Simulation summary

HSE06 gives a 2D form of Hf2SnS3Se3 a calculated smallest direct gap of 1.941 eV.
r2SCAN0 predicts that ordered BaZr0.5Ti0.5O3 (Fm-3m, #225) has a calculated band gap of 4.90 eV. In the lab, BaZr0.5Ti0.5O3 (alloy, Pm-3m) shows a band gap of 3.3 eV (diffuse reflectance).
MACE-MPA-0 (machine-learned potential) predicts that ordered Mg0.5Zn0.5O (R-3m, #166) (-1.5% biaxial strain parallel to (0001), zero out-of-plane strain) (remark: without LO-TO splitting) has a top optical phonon of 533 cm-1.
GGA-PBEsol predicts that ordered Sn0.5Ge0.5O2 (Cmmm, #65) has a calculated band gap of 0.96 eV.
GGA-PBEsol gives HfCo6Ge3Si3 (P-6m2) (+1.5% uniaxial strain along [11-20], other dimensions held) a mean distance to the nearest neighbour of 2.394 Å, a shortest distance from Co to its first shell of neighbours of 2.354 Å and a longest distance from Co to its first shell of neighbours of 2.594 Å.
MACE-MPA-0 (machine-learned potential) predicts that TiPtSi2 (P4/mmm) has a lowest optical phonon at the zone centre (negative if imaginary) of 73.69 cm⁻¹.
PBE+D3(BJ) gives SrAu2 (P6/mmm) (-0.5% biaxial strain in the (0001) plane) a volume of 24.8 Å³/atom. In the lab, unstrained SrAu2 (Imma) shows a volume of 24.15 Å³/atom (diffraction).
GGA-PBEsol predicts that Ge3Si3N8 (P-6) (-0.5% uniaxial strain along [0001]) has a lattice constant a of 7.843 Å, a lattice constant c of 2.980 Å, a density of 4.333 g/cm³, a mean distance to the nearest neighbour of 1.764 Å, a shortest distance from N to its first shell of neighbours of 1.736 Å and a longest distance from N to its first shell of neighbours of 1.856 Å.
GGA-PBEsol predicts that PdCoSe2 (R-3m, #166) (biaxially strained by +2.4% in the (0001) plane) has a density of states within about 0.2 eV of the Fermi level of 0.950 states/eV per atom, a mean Fermi velocity of 2.350 10⁵ m/s, an energy relative to the unstrained cell of 6.650 meV/atom and a mean in-plane stress, positive in tension of 2.473 GPa.
GGA-PBEsol predicts that Al2GaSb2As (P3m1, #156) has an energy of formation of -0.16 eV/atom.
r²SCAN predicts that rutile TiO2 (P42/mnm) (+2.25% biaxial strain in the (001) plane) has a volume of 10.8 Å³/atom. In the lab, unstrained TiO2 (P42/mnm) shows a volume of 10.40 Å³/atom (diffraction).
GGA-PBE gives ordered Sn0.5Ge0.5Se0.5Te0.5 (R3m, #160) (biaxially strained by -1% in the (11-20) plane) a volume of 27.7 Å³/atom.
GGA-PBEsol predicts that InGaAlN3 (P3m1, #156) (+3.6% [11-20] uniaxial strain) has a lattice constant a of 3.266 Å, a lattice constant c of 15.97 Å, a density of 5.578 g/cm³, a mean distance to the nearest neighbour of 1.950 Å, a shortest distance from Ga to its first shell of neighbours of 1.926 Å and a longest distance from Ga to its first shell of neighbours of 2.011 Å.
GGA-PBEsol predicts that Hf2N2O (P21/m) has an energy of formation of -2.31 eV/atom.
SCAN predicts that ordered In0.8Al0.2P0.8As0.2 (Imm2, #44) has a mean electron mass of 0.09 m_e.
r2SCAN+rVV10 gives GaS (R-3m) (+2.4% biaxial strain in the (0001) plane, other dimensions held) a lowest optical phonon at the zone centre (negative if imaginary) of 74.79 cm⁻¹.
GGA-PBE predicts that SbGaS3 (R3c, #161) (at 0.5 GPa) has a hole mass (harmonic mean over directions) of 0.451 m_e.
RPBE predicts that Al3PAs2 (Imm2, #44) (remark: doubtful) has a mean electron mass of 0.34 m_e.
LDA predicts that ordered GaTe0.25Se0.5S0.25 (P3m1, #156) has an energy of formation of -0.49 eV/atom.
GGA-PBE predicts that HfVTi2O8 (Cmm2, #35) (biaxially strained by +1% in the (100) plane) (remark: doubtful) has a spin polarisation near the Fermi level of 92.61 %.
GGA-PBE predicts that MgCd3Zn2O6 (Cm, #8) (biaxially strained by -0.8% in the (001) plane) has a volume of 14.3 Å³/atom.
PBEsol+D3(BJ) gives Li4Au2AlPb (R3m) (remark: doubtful: it includes the strain energy of another functional's geometry) an energy of formation of -0.47 eV/atom.
PET-OMAD-S (machine-learned potential) gives MgIr2O4 (Fd-3m, #227) a volume of 11.5 Å³/atom.
MACE-MPA-0+D3(BJ) (machine-learned potential) predicts that ordered CuIn0.5Ga0.5O2 (P-3m1, #164) (+1% [0001] uniaxial strain) has a lowest optical phonon at the zone centre (negative if imaginary) of 44.14 cm⁻¹.